vacancy-ordered double perovskite Rb₂PtCl₆ was studied in GW (G0W0 from HSE06), where its calculated electronic band gap equals 4.80 eV. Within rSCAN, cubic B6 Ba1 (Pm3̄m) (remark: doubtful: it includes the strain energy of another functional's geometry) is found to have a formation energy from the elements of -0.48 eV atom⁻¹. Experiment gives B6 Ba1 (Pm-3m) a formation enthalpy of -79.6 kcal/mol (298 K). thortveitite (Sc₂Si₂O₇) (C2/m) was studied in r²SCAN, where its a-axis length equals 6.524 Å, its b lattice parameter equals 8.520 Å, its lattice constant c equals 4.694 Å, its mass density equals 3.368 g cm⁻³, its mean nearest-neighbor separation equals 1.710 Å and its angle β between the conventional lattice vectors a and c equals 102.7 deg. In experiments on it, a = 6.503, b = 8.498, c = 4.682 Å (structure refinement, on the paper's own axes) and the density is 3.3 g/cm³ (thortveitite). GePtS2Te2 (P-3m1) (on the lattice of GeSnS2Te2) was studied in LDA, where its mean density of states in a window of roughly ±0.2 eV centred on E_F equals 0.361 states/eV per atom. orthorhombic Ag2 Hg1 S2 Sn1 Te2 (Aem2) was studied in r²SCAN, where its formation energy from the elements equals -0.22 eV atom⁻¹. LiLa2NbO6 (P21/c) (+2.4% biaxial strain in the (001) plane) was studied in HSE06, where its a-axis length equals 5.734 Å, its b lattice parameter equals 5.930 Å, its lattice constant c equals 9.616 Å, its mass density equals 5.968 g cm⁻³, its mean nearest-neighbor separation equals 2.078 Å and its d_min(La–first shell) equals 2.409 Å. In the lab, LiLa2NbO6 (P21/c) shows a = 5.603, b = 5.763 Å (3.5 K, neutron powder diffraction, on the paper's own axes). Within TM, MnP-type IrSi (Pnma) (biaxially strained by +0.5% in the (001) plane) is found to have a cell volume per atom of 14.0 Å³ per atom. Measurements on unstrained IrSi (Pnma) find a volume of 13.99 Å³/atom (diffraction). monoclinic As2 Ca3 N2 Sr1 Zn2 (Pm) was studied in HSE06, where its mass density equals 4.161 g cm⁻³, its mean nearest-neighbor separation equals 2.230 Å, its a-axis length equals 6.782 Å, its b lattice parameter equals 3.898 Å, its lattice constant c equals 8.177 Å and its angle β between the conventional lattice vectors a and c equals 107.6 deg. CdI2-type SiS₂ (P3̄m1) (+6.75% [0001]/[112̄0] shear strain) was studied in HSE06+D3, where its calculated electronic band gap equals 2.18 eV. monoclinic C₄H₄O₂ (P2₁) (under an applied pressure of 2 GPa) was studied in HSE06+D3, where its maximum first-shell bond length around oxygen equals 1.229 Å and its (V − V_0)/V_0 equals -12.17 %. Within PET-OMat-S (machine-learned potential), rutile MoO₂ (P4₂/mnm) (biaxially strained by +1.5% in the (110) plane) is found to have a ΔE vs. the undeformed cell of 8.375 meV atom⁻¹ and a mean in-plane stress σ_∥ (positive = tensile) of 7.295 GPa. Within r²SCAN, monoclinic Bi2 O6 W1 (C2/m) (remark: doubtful: it includes the strain energy of another functional's geometry) is found to have a formation energy from the elements of -1.84 eV atom⁻¹. Experiment gives Bi2 O6 W1 (Pca21) a formation enthalpy of -1441 kJ/mol (oxide-melt solution calorimetry).